Simulation summary

r²SCAN predicts that In$_{3}$Al$_{2}$Ga$_{2}$P$_{7}$ (Imm2) has a volume of 22.5 Å³ per atom.
r2SCAN+D3(BJ) predicts that Si2STeSe2 (Cm) has a volume of 29.6 Å³ per atom.
MACE-MPA-0 (machine-learned potential) gives CaAg4P2 (Cmmm) a volume of 18.7 Å³ per atom.
SG4 predicts that CsYBiH (P3m1) has a volume of 37.0 Å³ per atom.
r²SCAN predicts that ordered In$_{0.25}$Ga$_{0.75}$As (P$\bar{4}$3m) has a volume of 24.1 Å³ per atom.
LDA gives Y$_{3}$MgO (Pm$\bar{3}$m) a volume of 21.0 Å³ per atom.
PET-MAD-S 1.6 (machine-learned potential) gives GaIn$_{2}$As$_{2}$Sb (P$\bar{3}$m1) a volume of 23.2 Å³ per atom.
r²SCAN gives ordered RbLiTe$_{0.5}$Se$_{0.5}$ (Imma) (-1% axial strain in the [001] direction) a volume of 29.6 Å³ per atom.
r²SCAN gives ilmenite-type sodium niobium oxide (R$\bar{3}$) (biaxial ε$_{∥}$ = +1%, (0001) plane) a volume of 13.0 Å³ per atom. In the lab, unstrained NaNbO3 (R-3) shows a volume of 12.83 Å³/atom (diffraction).
MS0 gives ZrYF$_{6}$ (Fm$\bar{3}$m) a volume of 19.6 Å³ per atom.
HSE predicts that Au$_{2}$MgCa (P4/mmm) has a volume of 21.0 Å³ per atom.
PET-MAD-S 1.6 (machine-learned potential) gives Mg$_{2}$BaP$_{2}$O$_{8}$ (P$\bar{3}$) a volume of 15.3 Å³ per atom.
r²SCAN gives BaW2Se6 (C2/m) a volume of 28.7 Å³ per atom.
PET-MAD-S 1.6 (machine-learned potential) gives K2NaLiSe2 (P-4m2) a volume of 26.8 Å³ per atom.
LDA predicts that ZnPtHfMg (F$\bar{4}$3m) (biaxial ε$_{∥}$ = +0.75%, (001) plane) has a volume of 16.1 Å³ per atom.
HSE predicts that Sn$_{3}$Pb$_{3}$SeS$_{5}$ (Cm) (biaxial ε$_{∥}$ = -1.5%, (100) plane) has a volume of 26.9 Å³ per atom.
r2SCAN+D3(BJ) gives SrGaTaO5 (C2/c) a volume of 13.5 Å³ per atom.
HISS gives beta-Nb2C (P-31m) a volume of 13.7 Å³ per atom.
LDA predicts that Ti$_{2}$PtS$_{3}$Se$_{3}$ (P3m1) has a volume of 19.1 Å³ per atom.
HISS predicts that GaFeCo$_{2}$ (P4/mmm) has a volume of 12.3 Å³ per atom. In experiments on GaFeCo2 (Fm-3m), the volume is 11.80 Å³/atom (diffraction).
r2SCAN+SOC predicts that PdSrSb (P6$_{3}$/mmc) has a volume of 27.5 Å³ per atom.
MACE-MPA-0 (machine-learned potential) gives B2 CoHf (Pm-3m) a volume of 15.6 Å³ per atom. Experiment gives it a volume of 15.84 Å³/atom (diffraction).
GGA-PBEsol predicts that HfBi$_{2}$CaO$_{6}$ (R3) (biaxial ε$_{∥}$ = -2.4%, (0001) plane) has a volume of 14.4 Å³ per atom.
MS1 predicts that GeSiC (P$\bar{3}$m1) has a volume of 14.8 Å³ per atom.
LDA gives InHgPSe (R3m) a volume of 26.1 Å³ per atom.
r2SCAN-L gives WNb$_{3}$O$_{8}$ (Pm$\bar{3}$m) (+0.8% axial strain in the [111] direction) a volume of 10.2 Å³ per atom.
HSE gives ordered Ba$_{0.5}$Sr$_{0.5}$Au$_{2}$AgZn$_{2}$ (C2/m) (pressurized to 3 GPa) a volume of 20.9 Å³ per atom.
r²SCAN predicts that Al$_{2}$CdBa$_{2}$O$_{6}$ (C2/m) has a volume of 15.7 Å³ per atom.
PET-OMat-S (machine-learned potential) gives lanthanum yttriate (P3m1) (biaxial ε$_{∥}$ = -2.25%, (0001) plane) a volume of 14.9 Å³ per atom.
HSE predicts that ordered In$_{0.5}$Ga$_{2.5}$N$_{2}$As (P1) has a volume of 15.2 Å³ per atom.
LDA predicts that ScTiN2 (R-3m) has a volume of 9.9 Å³ per atom.
optB86b-vdW gives Al4AsSb3 (Amm2) a volume of 28.1 Å³ per atom.